First-principles data

formula, space group, method, remark, result, experimental value
Dy2GeI2, P-3m1, r²SCAN+rVV10, -, formation energy per atom -1.44 eV/atom, -
LaCrC2, Amm2, DFT (r2SCAN), -, average volume per atom 14.8 Å3/atom, -
NaLiSe, Pnma, hybrid DFT (HSE06), -, calculated energy gap 3.50 eV, -
LuCrSe3, Fddd, r²SCAN+rVV10, -, average volume per atom 23.5 Å3/atom, -
ZnAlF5, Immm, DFT (r2SCAN), -, net magnetization 0.00 μB/atom, -
antifluorite dimagnesium stannide, -, DFT (r2SCAN), -, average volume per atom 25.8 Å3/atom, volume = 25.73 Å³/atom (diffraction)
Cs2KCeI6, Fm-3m, r²SCAN+U, the magnetic order is undecided, "max. atomic moment 1.02 μB; saturation magnetisation μ_0M_s 0.02 T; lowest energy among non-FM spin configurations, referenced to FM 0.0 meV per magnetic atom", -
CoScAlO4, R3m, r²SCAN+U, -, average volume per atom 10.8 Å3/atom, -
Mn2As2O7, C2, r²SCAN+U, -, net magnetization 0.00 μB/atom, -
Pd6As2Se11, P1, DFT (r2SCAN), -, formation energy per atom -0.29 eV/atom, -
SrCaAg2P2, P-3m1, hybrid DFT (HSE06), -, formation energy per atom -0.82 eV/atom, -
CsSnSb, Imm2, r²SCAN+rVV10, -, net magnetization 0.00 μB/atom, -
Nb4Ni2N, Fd-3m, DFT (r2SCAN), -, theoretical density 8.59 g/cm3; ΔE vs. competing phases -69 meV/atom; energy of cohesion 6.33 eV/atom; DOS(EF) 0.58 per eV per atom, -
Si2O3(SO4), Cm, r²SCAN0, -, calculated energy gap 8.96 eV, -
CsTl3F4, Cmm2, DFT (r2SCAN), -, net magnetization 0.00 μB/atom, -
CsKPt, Pnma, DFT (PBE), -, theoretical density 5.41 g/cm3; ΔE vs. competing phases 67 meV/atom; energy of cohesion 2.40 eV/atom, -
KNaMg2F6, Fm-3m, hybrid DFT (HSE06), -, calculated minimum direct band gap 8.79 eV, -
CeIrIn, P-62m, DFT (PBE), -, net magnetization 0.00 μB/atom, -
MnFe2B3, P21/c, DFT (r2SCAN), -, net magnetization 1.03 μB/atom, -
K2NiH4, I4/mmm, hybrid DFT (HSE06), -, calculated minimum direct band gap 3.08 eV, -
hafnium nitride bromide (HfNBr), P4/nmm, hybrid DFT (HSE06), -, calculated minimum direct band gap 3.71 eV, -
Fe5Br2Cl10, P2/m, r²SCAN+U+rVV10, -, calculated energy gap 1.08 eV, -
Gd5Au10Cd3In2, I4/mmm, DFT (r2SCAN), -, calculated energy gap 0.00 eV, -
Rb2TcOF4, P4/mmm, DFT (r2SCAN), -, average volume per atom 18.9 Å3/atom, -